Simulation summary

Within GGA-PBEsol, the (11-20) rhombohedral Al2 Ga3 P3 Sb2 surface (space group #160) (4.0 Å film) is found to have an electron affinity of 3.73 eV. The (001) surface of Mn3Co2 (space group C2/c) (5.8 Å film) was studied in PBEsol+SOC (remark: doubtful), where its electron work function equals 4.59 eV. Within HSE, cubic Sc-Hf-Ir-Pd compound ScHfIrPd (space group #216) is found to have a calculated E_gap of 0.00 eV. orthorhombic Cd2 Hg1 S1 Se2 (space group #36) was studied in PET-MAD-S 1.6 (machine-learned potential), where its arithmetic mean of the Voigt and Reuss shear moduli equals 14.40 GPa, its E_Hill equals 39.44 GPa, its ν (Hill average) equals 0.370, its vL (polycrystal) equals 3.381 km s⁻¹, its S-wave velocity of the polycrystalline material equals 1.536 km s⁻¹ and its Debye characteristic temperature from elastic data equals 170.0 K. Within TM, tetragonal Ta-Sn compound Ta2Sn (space group #139) is found to have a DOS near EF (about ±0.2 eV) of 0.444 states/eV per atom and a mean Fermi velocity ⟨vF⟩ of 4.997 10⁵ m/s. Within r²SCAN, a Ca substitutional on Zr (Ca_Zr) in hexagonal zirconium telluride (ZrTe) (space group #187) (5.56% Ca) is found to have a DOS near EF (about ±0.4 eV) of 0.387 states/eV per atom. Within r2SCAN+rVV10, tetragonal nickel gallium selenide (Ni5GaSe8) (space group #119) is found to have a DOS near EF (about ±0.4 eV) of 0.609 states/eV per atom. A Cl substitutional on S (Cl_S) in orthorhombic potassium copper vanadium sulfide (K2CuVS4) (space group #70) (1 in 16) was studied in PET-OMat-S (machine-learned potential), where its substitution energy E_sub equals -0.53 eV. cubic beryllium cadmium telluride (BeCd3Te4) (space group #215) was studied in PET-MAD-S 1.6 (machine-learned potential), where its bulk modulus B equals 42 GPa. Within MS0, a neutral K vacancy (V_K) in orthorhombic cesium potassium silver antimonide (CsKAgSb) (space group #40) (32-atom cell) is found to have a calculated width of the largest electronic gap close to EF of 1.297 eV and a calculated electronic gap between occupied and empty levels of 0.000 eV. Within GGA-PBEsol, Bi substituting for Pb in Na2CdPbO4 (space group P2/m) (1 in 4) (remark: doubtful) is found to have a cell spin magnetic moment of 0.161 Bohr magnetons and a maximum local spin moment of 0.030 Bohr magnetons. A Si substitutional on Sb (Si_Sb) in hexagonal cesium tin antimonide (CsSnSb) (space group #186) (1 in 8) was studied in PBEsol+D3(BJ) (remark: doubtful: it includes the strain energy of another functional's geometry), where its substitution energy E_sub equals 1.17 eV. A F substitutional on O (F_O) (next to 1 Cr, 2 Ni and 1 Zn) in orthorhombic zinc chromium nickel oxide (ZnCrNiO4) (space group #74) (1 in 16) was studied in r²SCAN, where its lattice constant a equals 5.852 Å, its b-axis lattice constant equals 5.873 Å, its c-axis length equals 8.297 Å, its average of the 4 shortest interatomic distances from the doping site equals 2.109 Å and its ΔV/V (per-atom volumes) equals 1.259 %. Within r²SCAN, the (11-20) surface of IrRh2CoAl4 (space group R-3m) (4.2 Å film) is found to have a DOS near EF (about ±0.2 eV) of 0.530 states/eV per atom, a spin polarization near the Fermi level of -5.07 % and a maximum local spin moment of 1.714 Bohr magnetons. The (0001) surface of Mn2Bi3 (space group R-3c) (8.7 Å film) was studied in HSE, where its magnetization M equals 1.61 μB/atom. A neutral Ga vacancy (V_Ga) in tetragonal Fe-Co-Ga compound FeCo2Ga (space group #123) (32-atom cell, from the pure elements) was studied in PET-OMat-S (machine-learned potential), where its E_form equals 2.64 eV. The (100) surface of Ca2ZnNAs (space group P21/m) (6.3 Å film) was studied in HSE, where its electron affinity equals 1.74 eV. Within r²SCAN, MgCr2Te4 (space group Fd-3m) is found to have a calculated width of the largest electronic gap close to EF of 0.390 eV and a calculated electronic gap between occupied and empty levels of 0.390 eV. Within PBE0, a Te substitutional on I (Te_I) in rhombohedral Br1 Cl1 Fr1 I1 (space group #160) (1 in 8) is found to have a cell spin magnetic moment of 1 Bohr magnetons and a maximum local spin moment of 0.567 Bohr magnetons. Within BEEF-vdW, monoclinic nickel palladium boride (NiPd7B4) (space group #8) is found to have a calculated E_gap of 0.00 eV. cubic Cs1 N4 Nb1 Rb1 V1 (space group #216) was studied in HSEsol, where its calculated E_gap equals 1.88 eV. monoclinic As8 Hg1 Mg2 Si4 Zn1 (space group #6) was studied in r²SCAN, where its E_mix (ref. MgHgSi2As4 and MgZnSi2As4, both Ama2) equals 2.740 meV atom⁻¹. Within r²SCAN, Ga substituting for Mn in Ca2MnSe3 (space group Cmcm) (1 in 6) is found to have a cell spin magnetic moment of 24 Bohr magnetons and a maximum local spin moment of 4.287 Bohr magnetons. 1T-HfS2 (space group P-3m1) was studied in r2SCAN+D3(BJ)-ATM, where its calculated width of the largest electronic gap close to EF equals 1.445 eV and its calculated electronic gap between occupied and empty levels equals 1.445 eV. In experiments on it, the band gap is 2.06 eV (an indirect gap, at 20 K, by optical transmittance and thermoreflectance, on a single crystal).